TiZrAs (I4/mmm)
functional: r2SCAN meta-GGA
E_f: -1.1 eV per atom

Ir₅VTi₆ (Cmmm)
functional: r2SCAN meta-GGA
E_f: -0.9 eV per atom

CrB-type GaSc
functional: r2SCAN meta-GGA
width of the photon-energy range with indefinite permittivity: 0.00 eV
CIELAB chroma: 8
CIE 1976 lightness (L*): 74
colour coordinate a*: 3
b* value: 7
lowest plasma energy ħω_p over all polarisations: 2.90 eV

Hf4ZrC4 (P-1), (22-1) surface
functional: r2SCAN meta-GGA
surface energy σ: 2.0 J/m²

In₂RaP₂ (P6₃/mmc)
functional: r²SCAN+rVV10
modulus of elasticity in shear: 34 GPa
modulus of elasticity in tension: 84 GPa

nickel oxide (Fm3̄m)
functional: r²SCAN+rVV10
maximum local moment m_max: 1.57 μB
saturation magnetic polarisation Js: 0.00 T
energy advantage of parallel spin alignment over the best alternative arrangement: -173 meV per magnetic atom
experiment: ordered moment = 1.9 μB (rhombohedrally distorted rocksalt, antiferromagnetic, for Ni, 7.7 K, neutron powder diffraction)

Y8C3N (R-3m), (0001) surface
functional: r2SCAN meta-GGA
electron work function: 3.7 eV

Fe₃CrB₂ (Fmm2)
functional: revTPSS
volume: 9 Å³/atom

VTi₂Te₄ (C2/m)
functional: r²SCAN+rVV10
visible light transmission (VLT) at 10 nm film thickness: 40 %
negative of the ratio of the real to the imaginary part of the permittivity at 633 nm: 0.00
reflectivity R(λ = 633 nm): 35 %
difference in %R between polarizations (λ = 633 nm): 5 points
mean interband contribution to Im ε between 800 and 2500 nm: 13.6
average 700–1350 nm optical absorption per particle volume for a small spherical nanoparticle in water: 5.1 μm² per μm³

YKSiS₄ (P2₁)
functional: r2SCAN meta-GGA
mass per unit volume: 2.72 g/cm^3
energy relative to competing phases: -37 meV atom⁻¹
cohesive energy: 4.70 eV per atom

CaRhP (Pnma)
functional: Meep, on r²SCAN+rVV10
wire-grid PER at 365 nm: 21.7 dB
transmission of the wire grid at 365 nm: 66 %

CdGeAsP (I2₁2₁2₁)
functional: r2SCAN meta-GGA
r2SCAN-BTE κl ∥ a at 300 K: 8.45 W/m-K
κ_lat,b (300 K, BTE, r2SCAN): 8.60 W/m-K
κL,c(300 K) from DFT (r2SCAN) + phonon BTE: 7.85 W/m-K
phonon MFP at 50% of cumulative κL at 300 K from the Boltzmann transport equation with r2SCAN: 256.5 nm
isotopically pure average lattice thermal conductivity at 300 K (r2SCAN, BTE): 8.45 W/m-K
relative weight of four-phonon processes in the scattering of heat-conducting phonons at 300 K (r2SCAN Boltzmann transport): 11.9 %

CdIrY₄ (F4̄3m)
functional: r2SCAN meta-GGA
modulus of elasticity in shear: 28 GPa
modulus of elasticity in tension: 72 GPa

silica (I4̄2d)
functional: r2SCAN meta-GGA
modulus of elasticity in shear: 32 GPa
modulus of elasticity in tension: 68 GPa
experiment: SiO2 (amorphous): shear modulus = 30 GPa, Young's modulus = 72.4 GPa (fiber)

IrSc₃C₄ (C2/m)
functional: r2SCAN meta-GGA
magnetic moment per atom: 0.0 μB/atom

Ge2TeS (R-3m), (10-14) surface
functional: r2SCAN meta-GGA
E_vac − E_VBM: 4.3 eV

Sc₃BiS₆ (Fdd2), (013) surface plane
functional: r²SCAN+rVV10
surface energy σ: 0.7 J/m²

V₂TiC₂ (Immm), (001) surface plane
functional: r2SCAN meta-GGA
electron work function: 2.6 eV

palladium monotelluride (P4₂/mmc)
functional: r2SCAN meta-GGA
mass per unit volume: 7.12 g/cm^3
energy relative to competing phases: 83 meV atom⁻¹
cohesive energy: 3.48 eV per atom
density of states at the Fermi level: 0.14 per eV per atom
experiment: PdTe (P63/mmc): cohesive energy = 626 kJ/mol (heats of formation); PdTe (kotulskite, nickeline type, P63/mmc): density = 9.18 g/cm³

wolframite-type manganese tungstate, temperature: 1600
functional: PET-OMat
maximum minus minimum axial CTE (300–1600 K, uMLIP MD): 6.8 ×10⁻⁶ K⁻¹

W₂Sb₂O₉ (Pbcn)
functional: r²SCANh
calculated VBM–CBM gap: 3.1 eV

Pt2InSe3 (P-3m1)
functional: Boltzmann equation in r²SCAN
fractional contribution of intermode tunnelling to κph at T = 300 K from the phonon Boltzmann equation in r2SCAN: 6.68 %
average phonon broadening relative to mode frequency at 300 K from the BTE with the r2SCAN functional: 1.55 %

AlLa₃Se₆ (Cmc2₁)
functional: HSE06+D3
magnetic moment per atom: 0.0 μB/atom

magnesium orthotellurate (R3̄), carriers: holes
functional: HSE06 with spin-orbit coupling where it matters, at 300 K
HSE06 density-of-states hole mass mdh: 11.39 m0

rock-salt lead selenide (Fm3̄m)
functional: HSE06 hybrid DFT
calculated min. direct gap: 0.72 eV
experiment: smallest direct gap = 0.29 eV (rocksalt, 300 K)

Nb₂ScO₆ (P2₁/c)
functional: r2SCAN meta-GGA
E_f: -3.1 eV per atom

monoclinic hafnium oxide (P2₁/c)
functional: r2SCAN meta-GGA
r2SCAN-BTE κl ∥ a at 300 K: 12.27 W/m-K
κ_lat,b (300 K, BTE, r2SCAN): 13.83 W/m-K
κL,c(300 K) from DFT (r2SCAN) + phonon BTE: 10.59 W/m-K
phonon MFP at 50% of cumulative κL at 300 K from the Boltzmann transport equation with r2SCAN: 38.3 nm
isotopically pure average lattice thermal conductivity at 300 K (r2SCAN, BTE): 12.38 W/m-K
relative weight of four-phonon processes in the scattering of heat-conducting phonons at 300 K (r2SCAN Boltzmann transport): 3.5 %
experiment: thermal conductivity = 1.14 W/(m K) (monoclinic)

Zn₂Cu₆Ca₃ (Im3̄m)
functional: r2SCAN meta-GGA
volume: 17 Å³/atom

Ni₁₁NbO₂₀B₄ (C2/c)
functional: r²SCAN+U
modulus of elasticity in shear: 78 GPa
modulus of elasticity in tension: 206 GPa

NiAs-type TiAs (P63/mmc)
functional: r²SCAN, intrinsic part, bands filled at 300 K
r²SCAN intrinsic SHC for a spin current polarized along its flow direction: 19 ħ/e S/cm
σSH (r2SCAN): -143 ħ/e S/cm

ordered TiGe₀.₅Si₁.₅ (Amm2)
functional: r2SCAN meta-GGA
E_f: -0.5 eV per atom

W₃Ti (Immm)
functional: r²SCAN, from the optical spectrum
intraband plasma energy ħω_p: 5.76 eV